Within r2SCAN+D3(BJ)-ATM, Ag1 Al2 Au1 Sc2 (#143) is found to have an atomic volume of 18 Å³/atom.
ordered CuS0.5Te0.5 (#122) was studied in DFT (PBEsol), where its atomic volume equals 20 Å³/atom.
ordered In0.4Al0.6As0.6Sb0.4 (#119) was studied in DFT (PBEsol), where its atomic volume equals 27 Å³/atom.
Within DFT (PBEsol), Ca2 Ir1 O6 Ru1 (#12) (remark: doubtful) is found to have an atomic volume of 11 Å³/atom.
Within MACE-MPA-0 (machine-learned potential), Hf1 Ir2 Y1 (#71) (remark: doubtful) is found to have an atomic volume of 19 Å³/atom.
ordered Mg0.5Zn0.5S0.25Se0.25Te0.5 (#81) was studied in hybrid DFT (HSE06), where its atomic volume equals 27 Å³/atom.
Within hybrid DFT (HSE06), Ag3 Bi1 Cs1 Rb2 Sb1 (#160) is found to have an atomic volume of 37 Å³/atom.
Ca3 Ir4 Sn4 (#217) was studied in DFT (PBEsol), where its atomic volume equals 23 Å³/atom.
Within rVV10, As1 Nb1 O4 (#2) is found to have an atomic volume of 14 Å³/atom.
Ba7 O16 Pb1 Si4 (#6) was studied in DFT (r2SCAN), where its atomic volume equals 16 Å³/atom.
Within BLYP, PbCd3SSe3 (Pmm2) is found to have an atomic volume of 33 Å³/atom.
Within DFT (PBEsol), Ga4 La3 Pd4 (#71) is found to have an atomic volume of 21 Å³/atom.
Experiment gives Ni (Fm-3m) a volume of 10.94 Å³/atom (293 K, diffraction). Ni was studied in PET-OMat-S (machine-learned potential), where its atomic volume equals 11 Å³/atom.
Within r2SCAN+rVV10, CrRh5 (P-62m) is found to have an atomic volume of 13 Å³/atom.
In the lab, VNi3 (I4/mmm) shows a volume of 11.31 Å³/atom (diffraction). Within PET-OMat-S (machine-learned potential), VNi3 (Pmmn) is found to have an atomic volume of 11 Å³/atom.
Within MACE-MPA-0 (machine-learned potential), As2 Co1 P2 Rh1 (#7) is found to have an atomic volume of 15 Å³/atom.
ordered Sr0.25Ca0.75Au2Al (#44) was studied in DFT (PBEsol), where its atomic volume equals 21 Å³/atom.
In the lab, SiO2 (P42/mnm) shows a volume of 7.77 Å³/atom (diffraction). stishovite (SiO2) (P42/mnm) was studied in rigid-ion Morse (force field), where its atomic volume equals 8 Å³/atom.
Within DFT (r2SCAN), Cs2CdSnTe4 (I-42m) is found to have an atomic volume of 41 Å³/atom.
Ba3 Mo1 O9 W1 (#161) was studied in hybrid DFT (HSE06), where its atomic volume equals 15 Å³/atom.
ordered Al2Sn0.5Si0.5Se (#82) was studied in rSCAN, where its atomic volume equals 25 Å³/atom.
Within DFT (r2SCAN), Al3 Ge3 Ru4 (#65) is found to have an atomic volume of 14 Å³/atom.
As1 Bi1 Ga2 Sn4 (#82) was studied in DFT (r2SCAN), where its atomic volume equals 31 Å³/atom.
Measurements on Cu2 P2 Th1 (P-3m1) find a volume of 18.18 Å³/atom (diffraction). Cu2 P2 Th1 (#164) was studied in SevenNet-l3i5 (machine-learned potential), where its atomic volume equals 18 Å³/atom.
Br6 Tl2 Zr1 (#148) was studied in r2SCAN+rVV10, where its atomic volume equals 32 Å³/atom.
Within DFT (r2SCAN), Co1 Cu4 Ni1 (#8) is found to have an atomic volume of 11 Å³/atom.
Se4 Ta1 Ti1 (#2) was studied in rev-vdW-DF2, where its atomic volume equals 22 Å³/atom.
Within DFT (r2SCAN), Mg3Y2Lu2Co2 (P2/m) is found to have an atomic volume of 23 Å³/atom.
Within PET-OMat-S (machine-learned potential), C3 Hf5 Nb1 (#157) is found to have an atomic volume of 16 Å³/atom.
Within MACE-MPA-0 (machine-learned potential), B2 C1 Ce1 Co1 Ir1 (#22) is found to have an atomic volume of 12 Å³/atom.
Within BEEF-vdW, SnGe3Se8 (C2) is found to have an atomic volume of 31 Å³/atom.
Ga1 S4 Ta4 Te4 (#216) was studied in DFT (LDA), where its atomic volume equals 23 Å³/atom.